First-principles data

A-type Y2O3 [P-3m1], +1.6% biaxial strain in the (0001) plane by r2SCAN meta-GGA -> low-frequency dielectric constant 20.2; vs measured: Y2O3 (Ia-3): static permittivity 15 (gate dielectric)
wolframite-type nickel molybdate, (010) plane strained biaxially by +1% by HSE06 hybrid DFT (remark: not the ground state) -> longest Ni bond length in the first coordination shell 2.107 Å, strain along the (010) plane normal -0.938 %
ordered LiMg0.5Hg0.5N [No. 160] by CAM-B3LYP -> calculated E_g^dir 3.250 eV
CsAuCdSe2 [No. 67], +1.5% (001) biaxial strain, out-of-plane dimension fixed by PET-OMAD-S (machine-learned potential) -> E(ε) − E(0) 1.578 meV per atom, ⟨σ_∥⟩ (tension positive) 0.540 GPa
Ba2CoO3 [No. 71] by DFT (PBEsol) -> V/N 16.1 Å³ per atom
AlNbO4 (aluminum niobate) [No. 65] by r2SCAN+D3(BJ) -> lowest zone-center optical phonon frequency (negative if imaginary) -50.65 cm^-1, mean electronic dielectric constant ε_∞ 4.701, n_avg (long-wavelength limit, mean over directions) 2.168
Ga2S3 (gallium(III) sulfide) [No. 60] by HSE06 hybrid DFT -> V/N 17.6 Å³ per atom; vs measured: Ga2S3 (Cc): volume 21.34 Å³/atom (294 K, diffraction)
ordered LiGaSe0.5Te1.5 [No. 5] by DFT-LDA -> calculated E_g^dir 1.806 eV
Ta3TiRh4 [No. 139] by MS1 -> V/N 15.3 Å³ per atom
Sr2Li2SSeF2 [No. 99] by EV93 -> m_e* 0.57 m0
Cu2MnSiSe4 [I-42m], +1.6% biaxial strain in the (001) plane, other dimensions held by r2SCAN meta-GGA -> lowest zone-center optical phonon frequency (negative if imaginary) 59.71 cm^-1
C5N4 [R3c] by LC-ωPBE -> calculated E_g^dir 13.70 eV